{"formula": "PbSrCl4", "case": "(11-20) surface slab, about 8 Å thick ({110} on the underlying cubic axes), with Hg for the outermost Pb", "xc": "PBE0@PBE", "calculated band gap [eV]": 4.3}
{"formula": "ZnCdMg2O4 (010) surface", "sg": "Cm, no. 8", "case": "8.4 Å film", "xc": "DFT-HSE06", "calculated band gap [eV]": 3.1}
{"formula": "In2AlGaS6", "sg": "R3", "xc": "DFT-PBEsol", "calculated band gap [eV]": 0.9}
{"formula": "ferroelectric NaNO2 (100) surface", "case": "3.5 Å film", "xc": "LAK", "calculated band gap [eV]": 3.4, "experiment": "bulk NaNO2 (Imm2): optical gap 3.14 eV (293 K)"}
{"formula": "GaSbSe2Te", "sg": "R3m, no. 160", "xc": "r²SCAN+D3(BJ)", "calculated band gap [eV]": 0.0}
{"formula": "CuAuLa2Se4", "sg": "Pma2, no. 28", "xc": "PBEsol+D3(BJ)", "calculated band gap [eV]": 0.9}
{"formula": "β-FeB (010) surface", "sg": "Pnma, no. 62", "case": "5.9 Å film", "xc": "DFT-PBEsol", "calculated band gap [eV]": 0.0, "experiment": "bulk FeB (Pnma): band gap 0 eV (a metal, no gap)"}
{"formula": "CdMnSSe", "sg": "R3m", "xc": "DFT-PBE", "remark": "not the ground state", "calculated band gap [eV]": 0.0}
{"formula": "AlB3N4", "sg": "P-43m, no. 215", "xc": "DFT (LDA)", "calculated band gap [eV]": 3.5}
{"formula": "GeTe", "case": "(11-20) surface slab, about 10 Å thick", "xc": "PBE0@PBE", "calculated band gap [eV]": 1.5}
{"formula": "Sn3SSe2", "sg": "P-3m1, no. 164", "xc": "DFT-HSE06", "remark": "doubtful: the k-points may have missed a band edge, or a crossing of bands", "calculated band gap [eV]": 0.3}
{"formula": "fluorite-type CuAl2 (110) surface", "case": "12.3 Å film", "xc": "DFT-PBEsol", "calculated band gap [eV]": 0.0, "experiment": "bulk CuAl2 (CuAl2 type, I4/mcm): band gap 0 eV (a metal, no gap)"}
{"formula": "Pb2SrBa", "sg": "Pm, no. 6", "xc": "DFT-r2SCAN", "calculated band gap [eV]": 0.0}
{"formula": "NbBiCs4Br12", "sg": "R-3m, no. 166", "xc": "DFT (LDA)", "calculated band gap [eV]": 0.5}
{"formula": "SnSiO4", "sg": "Pmn2_1, no. 31", "xc": "TPSS", "calculated band gap [eV]": 2.2}
{"formula": "TiO2(B)", "xc": "rev-vdW-DF2", "calculated band gap [eV]": 2.7, "experiment": "band gap 3.0 eV (TiO2 (B), n-type)"}
{"formula": "Nb4LiNa3N8", "sg": "R-3m, no. 166", "xc": "HSE06@PBE", "calculated band gap [eV]": 2.1}
{"formula": "AlInSc3N5 (010) surface", "sg": "Imm2, no. 44", "case": "6.7 Å film", "xc": "revTPSS", "calculated band gap [eV]": 1.0}
{"formula": "alpha-GeSe", "sg": "Pnma, no. 62", "case": "nanosheet, 1 layer", "xc": "PBE0@PBE", "calculated band gap [eV]": 2.2, "experiment": "GeSe (Pnma): band gap 1.26 eV (nanostructure, 4 layers, diffuse reflectance)"}
{"formula": "PbFCl (11-20) surface", "sg": "P6_3/mmc, no. 194", "case": "8.5 Å film", "xc": "DFT-r2SCAN", "calculated band gap [eV]": 4.4, "experiment": "bulk PbFCl (P4/nmm): band gap 5.2 eV (single crystal, reflection spectroscopy)"}
{"formula": "Cr3B4", "sg": "Immm", "case": "(100) surface, 4.4 Å film", "xc": "r²SCAN+rVV10", "remark": "doubtful", "calculated band gap [eV]": 0.0, "experiment": "bulk Cr3B4 (Immm): band gap 0 eV (metallic, no gap)"}
{"formula": "LiBiSeTe", "sg": "Pmn21", "case": "(100) surface, 8.9 Å film", "xc": "SCAN", "calculated band gap [eV]": 0.6}
{"formula": "Na4ClF3", "sg": "Pm-3m, no. 221", "xc": "DFT-r2SCAN", "calculated band gap [eV]": 6.2}
{"formula": "InAs", "case": "(110) film, about 9 Å thick, with P for the outermost As", "xc": "HSEsol", "calculated band gap [eV]": 1.5}
{"formula": "GeSSe", "sg": "P3m1, no. 156", "xc": "PBEsol+D3", "calculated band gap [eV]": 0.0}
{"formula": "stishovite (SiO2)", "case": "(110) surface, 6.0 Å film", "xc": "HSE06@PBE", "calculated band gap [eV]": 6.1, "experiment": "bulk SiO2 (P42/mnm): optical gap 8.75 eV (single crystal, 290 K, optical absorption threshold)"}
{"formula": "Zr3HfO8", "sg": "I-42m, no. 121", "xc": "HSE06@PBE", "calculated band gap [eV]": 6.2}
{"formula": "Mg4SO3", "sg": "Pm-3m", "xc": "HSEsol", "calculated band gap [eV]": 5.2}
{"formula": "hcp Cd", "sg": "P63/mmc", "case": "(10-11) surface, 14.3 Å film", "xc": "DFT (LDA)", "calculated band gap [eV]": 0.0, "experiment": "bulk Cd (P63/mmc): band gap 0 eV (a metal, no gap)"}
{"formula": "rock-salt TiN", "sg": "Fm-3m", "case": "(110) surface, 7.4 Å film", "xc": "DFT-PBE", "calculated band gap [eV]": 0.0, "experiment": "bulk TiN (rock-salt (B1), Fm-3m): band gap 0 eV (a metal, no gap)"}
{"formula": "HfSSe", "sg": "P2_1/m, no. 11", "case": "nanosheet, 3 layers", "xc": "HSE06@PBE", "calculated band gap [eV]": 1.6}
{"formula": "PbCdPt", "case": "(110) surface slab, about 9 Å thick", "xc": "DFT-PBE", "calculated band gap [eV]": 0.0}